How well do first-principles methods describe Pr2Zn5Pb (Cmcm)?

Volume
- calculated, DFT (r2SCAN): 21.26 Å³/atom
- measured: 21.17 Å³/atom (200 K, diffraction)